First-principles data

GaAlSbAs in R3m / GW (G₀W₀@PBEsol) / theoretical VBM–CBM gap 1.06 eV
cubic copper tantalum selenide in P-43m / HSE / theoretical VBM–CBM gap 2.51 eV [experiment: band gap = 2.43 eV (powder, optical absorption)]
hexagonal Bi2 Ga1 In1 O6 in P-6m2, at 1.5 GPa / GGA-PBEsol / theoretical VBM–CBM gap 1.27 eV
beta-cristobalite SiO2 in I-42d, -0.5% biaxial strain in the (001) plane / GLLB-SC / theoretical VBM–CBM gap 10.10 eV [experiment: unstrained SiO2 (quartz, P3121): band gap = 9.0 eV (approximate)]
rhombohedral Bi1 Ga1 O3 in R-3c, at the lattice parameters of InGaO<sub>3</sub> / HSE06@PBE / theoretical VBM–CBM gap 3.67 eV
trigonal zirconium disulphide in P-3m1 / HSEsol / theoretical VBM–CBM gap 1.36 eV [experiment: band gap = 1.68 eV (1T)]
orthorhombic Al4 Cu1 Ir2 Ni1 in Cmmm, +1.2% strain applied along the [010] axis / GGA-PBE / theoretical VBM–CBM gap 0.00 eV
cubic Ge2 Hf1 O6 Ti1 in Fm-3m / HSE / theoretical VBM–CBM gap 2.93 eV
tetragonal Al1 La2 O6 Sc1 in P4/mmm / GGA-PBE / theoretical VBM–CBM gap 2.80 eV
Li2SbNbO6 in R-3, +0.75% uniaxial strain along [0001] / DFT-LDA / theoretical VBM–CBM gap 2.78 eV
TaW4GeSi9 in I4mm / GGA-PBE / theoretical VBM–CBM gap 0.00 eV
half-Heusler TiPtSn, biaxially strained by +1.5% in the (001) plane / GGA-PBE / theoretical VBM–CBM gap 0.70 eV